Calculated properties

DFT-r2SCAN gives MnAu2Ga [Fm-3m] (on the lattice of MnCu2Ga) a DOS near EF (about ±0.2 eV) of 0.294 states/eV per atom, an average band velocity magnitude at EF of 9.767 10⁵ m/s, a spin polarization near the Fermi level of -16.72 % and a max. atomic spin moment ms of 3.728 Bohr magnetons.
bond-order (force field) gives hexagonal zinc telluride [P6₃mc] ((11-20) in-plane biaxial strain of +3%, no out-of-plane cell relaxation) a softest optical mode frequency at q = 0 (negative if unstable) of 51.49 cm⁻¹.
rev-vdW-DF2 gives Sr2FeCuO6 [R-3] (remark: doubtful: it includes the strain energy of another functional's geometry) a ΔEf of -1.9 eV atom⁻¹.
MACE-MPA-0 (machine-learned potential) gives Sc₂HfCu [P4/mmm] (uniaxial strain ∥ [001]: -1%) (remark: without LO-TO splitting) a highest phonon wavenumber at q = 0 (without LO–TO splitting) of 179 cm⁻¹.
DFT-r2SCAN gives Cs₂BaMnBr₆ [P-3m1] a max. atomic spin moment ms of 4.625 Bohr magnetons.
DFT-r2SCAN gives Pb₂Si₂CGe₃ [Cm] a ρ of 6.367 g/cm³, a mean distance to the closest neighbouring atom of 2.250 Å, a lattice parameter a of 13.35 Å, a unit-cell parameter b of 3.979 Å, a lattice parameter c of 6.967 Å and a conventional-cell β of 99.00 degrees.
DFT-PBEsol predicts that Cu₂CaSnSSe₃ [Cm] has a ΔEf of -0.6 eV atom⁻¹.
DFT-PBEsol gives Heusler ScPd2Sn [Fm-3m] a resistivity ρ at 300 K of 55 μΩ cm. Experimentally, it has a resistivity of 86.38 μΩ cm (polycrystal, 300 K, ac van der Pauw four-probe).